Simulation summary

Within rVV10, Ge2As2Te5 (P-3m1) (ordered P-3m1 structure with 43% unlike-atom pairs) is found to have an electronic DOS in a window of about ±0.4 eV centered on the Fermi energy of 0.168 states/eV per atom and a ΔE relative to the P-3m1 ordered structure (29% unlike pairs) of -0.795 meV per atom.
Within LDA, Ti4S4Se3Te (P3m1) (remark: doubtful) is found to have an electronic DOS in a window of about ±0.4 eV centered on the Fermi energy of 0.555 states/eV per atom.
Within LDA (VWN), Zr2TiVSi8 (P2) is found to have an electronic DOS in a window of about ±0.4 eV centered on the Fermi energy of 0.316 states/eV per atom.
ordered Ta0.25Nb0.75Co2 (R3m) was studied in PBE, where its electronic DOS in a window of about ±0.4 eV centered on the Fermi energy equals 1.551 states/eV per atom, its spin polarisation near the Fermi level equals -5.09 % and its highest spin moment of any atom equals 0.224 μB.
Within PBEsol, Al2B4N5P (Cm) is found to have an electronic DOS in a window of about ±0.4 eV centered on the Fermi energy of 0.090 states/eV per atom.
Within PBEsol, W2MoO9 (P4/mmm) (under 8 GPa) is found to have an electronic DOS in a window of about ±0.4 eV centered on the Fermi energy of 0.204 states/eV per atom.
Mo2CoNiP2 (P-62m) (under 4.5 GPa) was studied in PBE, where its electronic DOS in a window of about ±0.4 eV centered on the Fermi energy equals 0.621 states/eV per atom.
TiTa2Co9 (P4/mmm) (at 7.5 GPa) was studied in WC, where its electronic DOS in a window of about ±0.4 eV centered on the Fermi energy equals 1.066 states/eV per atom.
Within r2SCAN+D3(BJ), ordered Sb2Se0.75Te0.25 (P3m1) (remark: doubtful) is found to have an electronic DOS in a window of about ±0.4 eV centered on the Fermi energy of 0.417 states/eV per atom.
Experimentally, unstrained MnTe2 (Pa-3) has an ordered moment of 4.28 μB (for Mn, at 4 K). Within PBEsol, MnTe2 (Pa-3) (on the lattice of RuTe2) is found to have an electronic DOS in a window of about ±0.4 eV centered on the Fermi energy of 0.920 states/eV per atom, a spin polarisation near the Fermi level of -35.80 % and a highest spin moment of any atom of 2.835 μB.
Within PBEsol, PbC3O8 (Immm) (remark: doubtful) is found to have an electronic DOS in a window of about ±0.4 eV centered on the Fermi energy of 0.314 states/eV per atom.
Within PBEsol, Ir3Ni3Cd8 (C2/m) is found to have an electronic DOS in a window of about ±0.4 eV centered on the Fermi energy of 0.763 states/eV per atom.
Within GFN1-xTB (tight binding), NbMo3S8 (Imm2) is found to have an electronic DOS in a window of about ±0.4 eV centered on the Fermi energy of 0.328 states/eV per atom.
Pb2CGe (P3m1) was studied in optB86b-vdW, where its electronic DOS in a window of about ±0.4 eV centered on the Fermi energy equals 0.396 states/eV per atom.
Within PBEsol, La2V2O9 (C2/m) (using the La2Ta2O9 cell parameters) is found to have an electronic DOS in a window of about ±0.4 eV centered on the Fermi energy of 0.161 states/eV per atom.
Within LDA, TiTaSi4 (Pmma) is found to have an electronic DOS in a window of about ±0.4 eV centered on the Fermi energy of 0.365 states/eV per atom.
Li3Ti8O16 (P-4m2) (+1.5% uniaxial strain along [001]) was studied in PBEsol, where its electronic DOS in a window of about ±0.4 eV centered on the Fermi energy equals 0.288 states/eV per atom, its ΔE vs. the undeformed cell equals 0.960 meV per atom and its axial stress under uniaxial loading (tensile positive) equals 1.986 GPa.
Within r²SCAN, Pt4SSe5Te2 (P3m1) is found to have an electronic DOS in a window of about ±0.4 eV centered on the Fermi energy of 0.267 states/eV per atom.
Ge13Sn3 (Cm) was studied in PBEsol, where its electronic DOS in a window of about ±0.4 eV centered on the Fermi energy equals 0.091 states/eV per atom.
Within PBE, Pb3Si3C4Ge2 (P3m1) (-3% uniaxial deformation along [1-100]) is found to have an electronic DOS in a window of about ±0.4 eV centered on the Fermi energy of 0.183 states/eV per atom.
ordered W0.5Mo0.5Te2 (Pm) (+2% (001) biaxial strain) was studied in PBE+D3(BJ), where its electronic DOS in a window of about ±0.4 eV centered on the Fermi energy equals 0.354 states/eV per atom, its ΔE vs. the undeformed cell equals 9.774 meV per atom and its ⟨σ∥⟩ (tension positive) equals 3.206 GPa.
CsOs2O6 (Fd-3m) (at 3 GPa) was studied in r2SCAN+D3(BJ)+SOC, where its electronic DOS in a window of about ±0.4 eV centered on the Fermi energy equals 0.549 states/eV per atom.
Within SCAN, dilanthanum tricarbide (I-43d) is found to have an electronic DOS in a window of about ±0.4 eV centered on the Fermi energy of 0.594 states/eV per atom.
Within PBE, NbWTi2O8 (Pm) (+3.6% (100) biaxial strain) is found to have an electronic DOS in a window of about ±0.4 eV centered on the Fermi energy of 0.511 states/eV per atom.
Within AM05, Fe3Ir6GeSi2 (P-3m1) is found to have an electronic DOS in a window of about ±0.4 eV centered on the Fermi energy of 0.928 states/eV per atom, a spin polarisation near the Fermi level of -47.36 % and a highest spin moment of any atom of 2.850 μB.
Within PBE, HfMoCN (Pm) (+1% (001) biaxial strain) is found to have an electronic DOS in a window of about ±0.4 eV centered on the Fermi energy of 0.350 states/eV per atom.
Within PBE, Au4Al5Sn3 (P-42m) is found to have an electronic DOS in a window of about ±0.4 eV centered on the Fermi energy of 0.314 states/eV per atom.
VAlO3 (R3c) (spin-polarized, FM) was studied in PBE (remark: doubtful), where its electronic DOS in a window of about ±0.4 eV centered on the Fermi energy equals 0.546 states/eV per atom and its spin polarisation near the Fermi level equals 100 %.
Within PBEsol, Ni2Si (Pnma) (+1% uniaxial strain along [001]) is found to have an electronic DOS in a window of about ±0.4 eV centered on the Fermi energy of 0.420 states/eV per atom and a ΔE vs. the undeformed cell of 0.745 meV per atom.
Within PBEsol, ordered Zr0.125Ti0.875Si (Amm2) is found to have an electronic DOS in a window of about ±0.4 eV centered on the Fermi energy of 0.590 states/eV per atom.
IrV2NbO8 (Cmmm) was studied in revPBE, where its electronic DOS in a window of about ±0.4 eV centered on the Fermi energy equals 0.294 states/eV per atom, its spin polarisation near the Fermi level equals 54.54 % and its highest spin moment of any atom equals 0.821 μB.
Within PBEsol, spinel cobalt(II) orthosilicate (treated as non-magnetic) is found to have an electronic DOS in a window of about ±0.4 eV centered on the Fermi energy of 0.946 states/eV per atom and a relative energy (reference: run with ferromagnetic initial moments) of 746.0 meV per Co atom.